We ran rigid-ion Morse (force field) on magnesium aluminium oxide spinel and found that its B_0 is 210 GPa. When it is measured, the bulk modulus is 197 GPa (polycrystal, 294 K, impulse excitation).